HSE06+D3(BJ) predicts that the V_P⁰ defect (site 1 of 4) in ordered AlP₀.₈As₀.₂ (R3m) (30-atom supercell) (remark: doubtful) has a calculated maximum gap around the Fermi energy of 0.649 eV and a total spin magnetic moment of the cell of 1 Bohr magnetons. When undoped BiSBr (Pnma) is measured, the band gap is 1.95 eV (experimental value quoted from Springer Materials). PBE+D3(BJ) predicts that the V_S⁰ defect in demicheleite-(Br) (BiSBr) (24-atom supercell) has a calculated maximum gap around the Fermi energy of 1.450 eV and a calculated E_gap (HOMO-LUMO) of 1.450 eV. DFT-PBEsol predicts that the V_Cl⁰ defect in a sheet of Cl1 Cr1 O1 (24-atom supercell) has a calculated maximum gap around the Fermi energy of 0.606 eV and a calculated E_gap (HOMO-LUMO) of 0.606 eV. In the lab, undoped BaZr0.5Sn0.5O3 (alloy, Pm-3m) shows a band gap of 4.2 eV (UV-vis diffuse reflectance at room temperature). HSE06@PBE predicts that the V_O⁰ defect (next to 2 Sn) in Ba2 O6 Sn1 Zr1 (P4/mmm) (30-atom supercell) has a calculated maximum gap around the Fermi energy of 2.543 eV and a calculated E_gap (HOMO-LUMO) of 2.543 eV. In the lab, undoped SiO2 (P42/mnm) shows an optical gap of 8.75 eV (single crystal, 290 K, optical absorption threshold). PBE0@PBE gives N substituting for O in stishovite (SiO2) (P42/mnm) (1 in 16) a calculated maximum gap around the Fermi energy of 4.373 eV, a calculated E_gap (HOMO-LUMO) of 3.448 eV, a total spin magnetic moment of the cell of 1 Bohr magnetons and a maximum spin magnetic moment on a single atom of 0.285 Bohr magnetons. DFT-HSE06 gives Mg substituting for Sb in a sheet of GeBiSbSe4 (1 in 4) a calculated maximum gap around the Fermi energy of 0.489 eV, a calculated E_gap (HOMO-LUMO) of 0.000 eV and a maximum spin magnetic moment on a single atom of 0.133 Bohr magnetons. DFT-PBEsol gives the Pb_Bi defect in Bi1 K3 O3 (P2₁3) (1-in-4 replacement) a calculated maximum gap around the Fermi energy of 2.539 eV and a calculated E_gap (HOMO-LUMO) of 0.396 eV. DFT-PBEsol predicts that the S_Cl defect in ordered Na₃OBr₀.₅Cl₀.₅ (Fm3̄m) (1-in-4 replacement) has a calculated maximum gap around the Fermi energy of 2.118 eV and a calculated E_gap (HOMO-LUMO) of 0.000 eV. HSE06@PBE predicts that Sb substituting for As in LiAsF6 (R-3) (1 in 4) has a calculated maximum gap around the Fermi energy of 7.914 eV and a calculated E_gap (HOMO-LUMO) of 7.914 eV. DFT-PBE predicts that a neutral Ca-on-Mg antisite in CaMgH4 (P21/m) (24-atom cell) has a calculated maximum gap around the Fermi energy of 2.525 eV and a calculated E_gap (HOMO-LUMO) of 2.525 eV. HSE06@PBE gives Pb4SnS2Se3 (C2/m) a calculated maximum gap around the Fermi energy of 0.521 eV and a calculated E_gap (HOMO-LUMO) of 0.521 eV. DFT-r2SCAN gives a two-dimensional (2D) nanosheet of Mo1 S1 Te1 a calculated maximum gap around the Fermi energy of 1.278 eV and a calculated E_gap (HOMO-LUMO) of 1.278 eV. DFT (LDA) gives Al1 In1 N3 Sc1 (P3m1) a calculated maximum gap around the Fermi energy of 1.555 eV and a calculated E_gap (HOMO-LUMO) of 1.555 eV. Experimentally, Al1 Ga1 O3 (alloy, R-3c) has a band gap of 6.45 eV (film, XPS energy-loss onset). DFT-r2SCAN predicts that Al1 Ga1 O3 (P1̄) has a calculated maximum gap around the Fermi energy of 4.141 eV and a calculated E_gap (HOMO-LUMO) of 4.141 eV. DFT-HSE06 gives a two-dimensional (2D) nanosheet of ordered Sb₂S₁.₅Te₁.₅ a calculated maximum gap around the Fermi energy of 1.243 eV and a calculated E_gap (HOMO-LUMO) of 1.243 eV. DFT-r2SCAN predicts that the Li_Mg defect (site 1 of 2) in ordered Mg₀.₇₅Zn₀.₂₅O (Cmmm) (1-in-18 replacement) has a calculated maximum gap around the Fermi energy of 4.284 eV and a calculated E_gap (HOMO-LUMO) of 0.000 eV.